Calculated properties

- Zr2PS2 (R-3m), I substituting for S, 1 in 14: HSE06+D3(BJ) density of states N(E) averaged over approximately E_F ± 0.4 eV 0.267 states/eV per atom
- CeAl2Ge2 (P-3m1), (11-20) surface, 8.5 Å film: optB86b-vdW+SOC density of states N(E) averaged over approximately E_F ± 0.2 eV 1.797 states/eV per atom, largest single-site spin moment (m_max) 0.849 μB, highest atom-resolved orbital moment m_L in absolute value 0.668 μB
- triclinic Sn4SeS3 (P1, triclinic): HSE06 calculated E_gap 1.3 eV; vs experiment: SnS0.75Se0.25 (alloy, orthorhombic, Pnma): smallest direct gap = 1.2 eV (film, UV-Vis transmission)
- cubic Mg7TiH16 (Fm-3m, cubic), neutral Ti interstitial (Ti_i), 24-atom simulation cell, with respect to the elemental phases: LAK (remark: doubtful: it includes the strain energy of another functional's geometry) formation enthalpy 1.8 eV
- monoclinic In6PSb5 (Cm, monoclinic), neutral In vacancy (VIn) (site 5 of 6), 36-atom simulation cell, with respect to the elemental phases: PBEsol (remark: doubtful) formation enthalpy 2.1 eV
- monoclinic V3Nb2Cr2 (C2/m, monoclinic): PBEsol ΔE_f 0.0 eV/atom
- cubic Na3N (Pm-3m, cubic), O replacing N (ON), sublattice concentration 1/8: revTPSS (remark: doubtful: it includes the strain energy of another functional's geometry) ΔE_sub -4.5 eV
- orthorhombic Ga5Al3Sb8 (Cmm2, orthorhombic), Si replacing Sb (SiSb) (next to 3 Al and 1 Ga), sublattice concentration 1/16: r²SCAN length of lattice vector a 8.626 Å, b lattice parameter 8.637 Å, c 12.28 Å, average bond length at the dopant site (4 nearest neighbors) 2.452 Å, relative change in volume per atom -1.645 %
- SrMg2Ag4 (I4/mmm), (100) surface, 3.6 Å film: HISS WF 4.2 eV
- LaSc2O4 (I41/amd), Lu substituting for Sc, 1 in 8: r²SCAN length of lattice vector a 6.594 Å, c 9.332 Å, average bond length at the dopant site (6 nearest neighbors) 2.255 Å, relative change in volume per atom 1.310 %
- rhombohedral Sc4PtCu2Al (R-3m, rhombohedral), Ag replacing Cu (AgCu), sublattice concentration 1/8: r²SCAN ΔE_sub 0.0 eV
- tetragonal Y5InTe4 (I4/m, tetragonal), (001) slab, film 9.1 angstroms in thickness: HISS calculated E_gap 0.0 eV
- monoclinic IrBiP (P2_1/c, monoclinic), (001) slab, film 8.8 angstroms in thickness: r²SCAN average nearest-neighbor distance 2.411 Å, slab thickness d between the centres of the outermost atoms 7.562 Å, shortest interatomic distance 2.225 Å
- rhombohedral AuIn2Sn2Sb (R-3m, rhombohedral): PBEsol ΔE_f 0.0 eV/atom
- inverse Heusler Fe2CoSi (F-43m, cubic), (110) slab, film 5.9 angstroms in thickness: MACE-MPA-0 (machine-learned potential) surface energy 2.2 J m⁻²
- tetragonal Y8CuSe7 (I4/mmm, tetragonal), S replacing Se (SSe) (site 2 of 2), sublattice concentration 1/14: PBEsol density of states N(E) averaged over approximately E_F ± 0.4 eV 0.474 states/eV per atom